Computed values

At the SCAN level, tetragonal Ba3Ga2O6 (barium gallium oxide) (space group I4/mmm, no. 139) (at 20 GPa) shows a hole effective mass mh* harmonically averaged over directions of 1.184 mₑ.

According to DFT-PBEsol, tetragonal Zr-Ag-In compound Zr4AgIn3 (space group P4/mmm, no. 123) has a lowest optical phonon frequency at Γ (imaginary shown as negative) of 57.05 cm⁻¹.

According to DFT (LDA), tetragonal Sc-Fe-Co compound Sc4FeCo (space group P4/mmm, no. 123) has a density of states N(E) averaged over approximately EF ± 0.2 eV of 0.832 states/eV per atom, a spin polarization near the Fermi level of -0.62 %, a maximum local spin moment of 0.314 μ_B, a magnetocrystalline anisotropy energy (positive for an easy axis) of 0.000 meV/atom, a magnetocrystalline anisotropy energy density (positive for an easy axis) of 0.001 MJ/m³ and a M_orb for the most magnetic atomic species of 0.017 μ_B.

According to DFT-PBEsol, cubic GeNbF6 (space group Fm-3m, no. 225) has a V/N of 18 A^3/atom.

At the DFT-PBEsol level, trigonal Ni-Cu compound NiCu (space group P3m1, no. 156) (at 2 GPa) shows a unit-cell parameter a of 2.468 Å, a cell length c of 8.129 Å, a calculated density of 9.469 g/cm³ and an average nearest-neighbor distance of 2.451 Å.

According to DFT-PBEsol, Fe7InN2 (space group Fm-3m) (+1.5% biaxial strain in the (001) plane, other dimensions held) has an average nearest-neighbor distance of 2.051 Å, a minimum first-shell distance around In of 2.679 Å and a longest In bond length in the first coordination shell of 2.699 Å.

According to DFT (LDA), tetragonal Ti-Pd-Au compound TiPdAu (space group I4mm, no. 107) (-2% uniaxial strain along [110]) has a density of states N(E) averaged over approximately EF ± 0.2 eV of 0.538 states/eV per atom, a mean Fermi velocity ⟨vF⟩ of 3.584 10⁵ m/s, an E(ε) − E(0) of 5.555 meV/atom and a uniaxial stress (+ tensile, − compressive) of -5.806 GPa.

At the EAM (force field) level, Co5Cu7 (space group Cmmm) shows a lowest optical phonon frequency at Γ (imaginary shown as negative) of 79.70 cm⁻¹.

At the DFT (r2SCAN) level, trigonal lead borophosphate (space group P3121, no. 152) (+2.4% biaxial strain in the (10-10) plane, other dimensions held) shows a threshold energy for strong absorption (10 per micrometer) of 5.346 eV, a reflectance R at λ = 589 nm of 9.231 %, a refractive index at a wavelength of 589 nm of 1.873, an extinction coefficient at 589 nm of 0.000, a refractive index at a wavelength of 193 nm of 2.528 and an extinction coefficient at 193 nm of 0.534.

At the DFT-PBEsol level, trigonal MgZn2O3 (magnesium zinc oxide) (space group P3m1, no. 156) (+2.4% uniaxial strain along [11-20]) (remark: doubtful) shows an average high-frequency dielectric constant of 4.271 and a n_avg (long-wavelength limit, mean over directions) of 2.067.

At the MACE-MPA-0 (machine-learned potential) level, orthorhombic Li8TiSnO8 (lithium titanium tin oxide) (space group Amm2, no. 38) shows a heat of formation of -2.2 eV/atom.

According to PBEsol+D3, trigonal AlRbSe2O8 (space group P-3m1, no. 164) (at 16 GPa) (remark: doubtful) has a hole effective mass mh* harmonically averaged over directions of 2.117 mₑ.

At the GAM level, orthorhombic Si13C (space group Imm2, no. 44) (at 20 GPa) shows a V/N of 16 A^3/atom.

At the SCAN+rVV10 level, RbCuMnTe2 (space group I-4m2) (-2.4% uniaxial strain along [001]) shows a V/N of 28 A^3/atom.

According to GFN1-xTB (tight binding), orthorhombic AlIn5P5Sb (space group Pmm2, no. 25) (-2% uniaxial strain along [100]) has a V/N of 26 A^3/atom.

According to hybrid DFT (HSE06), Ba2Lu2O5 (space group Ima2) has a theoretical Eg^dir of 3.812 eV.

At the DFT-PBEsol level, orthorhombic Li2RbBrCl2 (space group Immm, no. 71) shows a theoretical Eg^dir of 4.860 eV.

At the DFT-PBEsol level, monoclinic SrAuO2 (strontium gold oxide) (space group C2/m, no. 12) (-1.5% uniaxial strain along [010], other dimensions held) shows an electron effective mass of 0.47 mₑ.

According to DFT (r2SCAN), MgPb2ZnTe4 (space group P3m1) (on the lattice of MgHg2ZnTe4) has a density of states N(E) averaged over approximately EF ± 0.2 eV of 0.028 states/eV per atom.

At the optB88-vdW level, tetragonal La2CoLiC (lanthanum cobalt lithium carbide) (space group P4/mmm, no. 123) shows a heat of formation of -0.2 eV/atom.

At the rev-vdW-DF2 level, rhombohedral TiMoSnS6 (titanium molybdenum tin sulfide) (space group R3, no. 146) shows a heat of formation of -0.8 eV/atom.

At the SevenNet-l3i5 (machine-learned potential) level, EuCuSH (space group P4/nmm) shows a V/N of 16 A^3/atom.

According to DFT-PBEsol, monoclinic HfLi2Na2S2O2 (space group C2/m, no. 12) has a heat of formation of -1.9 eV/atom.

At the HLE17 level, monoclinic Ti-Mo-Pd compound TiMoPd4 (space group C2/m, no. 12) shows a density of states N(E) averaged over approximately EF ± 0.2 eV of 0.698 states/eV per atom.

At the r2SCAN+D3(BJ) level, triclinic C4H8N10O8 (space group P-1, no. 2) (at 1 GPa) (remark: doubtful) shows a hole effective mass mh* harmonically averaged over directions of 5.090 mₑ.

At the LAK level, trigonal TaSi2C3 (space group P3m1, no. 156) (at 6 GPa) shows a density of states N(E) averaged over approximately EF ± 0.4 eV of 0.159 states/eV per atom.

At the PET-OMat-S+D3(BJ) (machine-learned potential) level, triclinic Sn2Au4Ba2SeS5Te2 (space group P1, no. 1) shows a V/N of 28 A^3/atom.

According to DFT-PBEsol, monoclinic Si5S6 (space group C2/m, no. 12) has a density of states N(E) averaged over approximately EF ± 0.4 eV of 0.287 states/eV per atom.

According to PET-OMat-S (machine-learned potential), orthorhombic Cu3AsS3Se (space group Ama2, no. 40) has a V/N of 19 A^3/atom.

According to DFT (r2SCAN), orthorhombic barium indate (space group Ima2, no. 46) has a theoretical bandgap energy of 1.4 eV. In experiments on it, the optical gap is 2.94 eV (at an unstated temperature, by diffuse reflectance spectroscopy, on a polycrystal).

At the HSE06+D3 level, monoclinic C10H10Br4N2Pt (space group C2/m, no. 12) (+1.5% shear strain between [001] and [010]) shows a theoretical bandgap energy of 1.8 eV.

According to DFT-PBEsol, tetragonal Fe-Ni-Pd compound Fe2NiPd (space group P4/nmm, no. 129) has a lowest optical phonon frequency at Γ (imaginary shown as negative) of 58.35 cm⁻¹.